compound  symmetry  system  theory  remark  result  observed
Au$_3$Ag$_2$In$_2$Sn$_3$  #6  -  PBEsol  -  formation energy -0.06 eV per atom  -
Zr$_2$N$_2$O  #139  -  r2SCAN  -  formation energy -2.36 eV per atom  -
ScGaN2  R-3m  +3% uniaxial strain along [11-20], other dimensions held  PBEsol  -  mean distance to the nearest neighbour 2.159 Å; shortest distance from Ga to its first shell of neighbours 2.141 Å; longest distance from Ga to its first shell of neighbours 2.192 Å  -
Ni$_4$AuCuSn$_2$  #38  -0.5% uniaxial strain along [100]  PBE  -  density of states within about 0.2 eV of the Fermi level 0.581 states/eV per atom  -
TiSnS$_4$  #82  -  HSE03  -  theoretical smallest direct gap 2.014 eV  -
Ge3Si3N8  R-3m  -1.2% uniaxial strain along [0001]  PET-OMAD-S (machine-learned potential)  -  energy relative to the unstrained cell 2.492 meV/atom; uniaxial stress, positive in tension -7.387 GPa  -
2H-gallium monophosphide  -  +1.5% biaxial strain in the (0001) plane  GFN1-xTB (tight binding)  -  energy relative to the unstrained cell 4.790 meV/atom; mean in-plane stress, positive in tension 2.204 GPa  -
ordered Ga$_{0.5}$In$_{0.25}$Al$_{0.25}$P  #156  P3m1 order with 40% unlike pairs  PET-OMat-S (machine-learned potential)  -  volume 22.2 Å³ per atom  -
HgZnGaBi2  P2/m  -  PBE  -  density of states within about 0.2 eV of the Fermi level 0.443 states/eV per atom  -
Pb2HfTiO6  I4mm  -  PBEsol  -  hole mass (harmonic mean over directions) 0.492 m_e  -
RbAgO  #139  started as I4/mmm  r2SCAN  -  lattice constant a 10.05 Å; lattice constant c 5.802 Å; density 4.748 g/cm³; mean distance to the nearest neighbour 2.310 Å; shortest distance from Ag to another atom 2.052 Å  a = 10.025, c = 5.67 Å
K2NiF4-type dicalcium germanate  -  -  HSE03  -  theoretical smallest direct gap 5.299 eV  -
InSbSe$_2$Te  -  nanosheet  PBEsol  -  theoretical smallest direct gap 1.103 eV  -
demicheleite-(Cl) (bismuth thiochloride)  #62  -  PBE+D3(BJ)  -  longest distance from Bi to its first shell of neighbours 2.919 Å  -
NbVC  #156  +1.5% biaxial strain in the (11-20) plane  MACE-MPA-0 (machine-learned potential)  -  energy relative to the unstrained cell 6.827 meV/atom; mean in-plane stress, positive in tension 5.693 GPa  -
ordered Ge$_{0.25}$Si$_{0.75}$  #63  +3% uniaxial strain along [001]  Tersoff (force field)  -  energy relative to the unstrained cell 8.174 meV/atom; uniaxial stress, positive in tension 4.260 GPa  -
Cd2C  Fm-3m  -  MACE-MPA-0 (machine-learned potential)  -  volume 17.4 Å³ per atom  -
ordered Sn$_{0.25}$Si$_{0.75}$  #51  +4.5% uniaxial strain along [010]  GFN1-xTB (tight binding)  -  energy relative to the unstrained cell 12.66 meV/atom; uniaxial stress, positive in tension 3.529 GPa  -
CrNbVN$_3$  #174  -  PBE  -  lattice constant a 4.994 Å; lattice constant c 2.806 Å; density 6.519 g/cm³; mean distance to the nearest neighbour 1.949 Å  -
ordered GaP$_{0.6}$As$_{0.2}$Sb$_{0.2}$  #8  -  GFN1-xTB (tight binding)  without LO-TO splitting  highest zone-center phonon 329 cm⁻¹  -
ordered TaAs$_{1.5}$P$_{0.5}$  #8  +2% uniaxial strain along [001], other dimensions held  PET-OMat-S (machine-learned potential)  without LO-TO splitting  highest zone-center phonon 311 cm⁻¹  -
AgInV$_2$O$_6$  #123  -  PBEsol  -  volume 10.7 Å³ per atom  -
ordered In$_{0.5}$Ga$_{0.5}$P$_{0.5}$Sb$_{0.5}$  #6  +0.75% biaxial strain in the (001) plane  SevenNet-0 (machine-learned potential)  -  volume 28.3 Å³ per atom  -
FePt  Imm2  -  PBEsol  -  volume 13.4 Å³ per atom  FePt (P4/mmm): volume 13.70 Å³/atom (diffraction)